Computed values

Q: What does PET-OMat-S (machine-learned potential) give for moissanite-6H (SiC) (ε_biax = +1.2% in the (112̄0) plane)?
A: The average volume per atom is 10.7 Å³/atom.
Measurements on unstrained SiC (6-layer polytype, P63mc) find a volume of 10.36 Å³/atom (diffraction).

Task: estimate the PBE result for HfWN₂ (No. 174).
Answer: density of electronic states g(E) within roughly 0.4 eV on either side of the Fermi level 0.162 states/eV per atom

Q: What does PBE+U give for Sr₃Mn₂O₅F₂ (No. 139)?
A: The maximum site-projected spin moment is 3.680 Bohr magnetons.

Q: What does PET-OMat-S (machine-learned potential) give for MnFePt2 (Pmmm)?
A: The average volume per atom is 14.4 Å³/atom.